Computed values

tetragonal ordered Ge0.1Si0.9 (No. 119) / GFN1-xTB (tight binding) / elastic tensor component C13 61.27 GPa / elastic tensor component C33 126.0 GPa / elastic tensor component C44 55.72 GPa
tetragonal ZrZn2Al (No. 123) / DFT-PBEsol / elastic tensor component C13 71.04 GPa / elastic tensor component C33 186.8 GPa / elastic tensor component C44 84.52 GPa / Poisson's ratio (Hill) 0.226 / isotropic aggregate VP 5.766 km/s / polycrystalline transverse sound velocity 3.432 km/s
alpha-Ti (No. 194) / DFT-PBEsol / elastic tensor component C13 83.21 GPa / elastic tensor component C33 199.4 GPa / elastic tensor component C44 41.60 GPa / Poisson's ratio (Hill) 0.333 / isotropic aggregate VP 6.143 km/s / polycrystalline transverse sound velocity 3.072 km/s; vs observed: C13 66 GPa (experimental value quoted from Landolt-Börnstein), C33 181 GPa (α (hcp), single crystal, 298 K), C44 46.7 GPa (hexagonal, single crystal, 293 K), Poisson's ratio 0.32 (commercially pure), longitudinal speed of sound 6130 m/s (293 K), transverse speed of sound 3182 m/s (293 K)
hexagonal SrReH9 (No. 194) / DFT-PBE / elastic tensor component C13 23.02 GPa / elastic tensor component C33 83.61 GPa / elastic tensor component C44 15.58 GPa
tetragonal RbMgBi (No. 129), constrained to the KMgBi lattice / DFT-PBEsol / elastic tensor component C13 18.24 GPa / elastic tensor component C33 42.26 GPa / elastic tensor component C44 7.53 GPa / Poisson's ratio (Hill) 0.297 / isotropic aggregate VP 2.897 km/s / polycrystalline transverse sound velocity 1.558 km/s
TiSiC2 (P3m1) / DFT (LDA) / elastic tensor component C13 142.9 GPa / elastic tensor component C33 188.8 GPa / elastic tensor component C44 74.19 GPa
trigonal Hg3SeTe2 (No. 156), constrained to the Cd3SeTe2 lattice / DFT-PBE (remark: doubtful) / elastic tensor component C13 27.44 GPa / elastic tensor component C33 66.79 GPa / elastic tensor component C44 11.09 GPa
PbCuPF (P4/mmm) / DFT-PBE / elastic tensor component C13 30.84 GPa / elastic tensor component C33 273.4 GPa / elastic tensor component C44 17.64 GPa / Poisson's ratio (Hill) 0.292 / isotropic aggregate VP 3.623 km/s / polycrystalline transverse sound velocity 1.965 km/s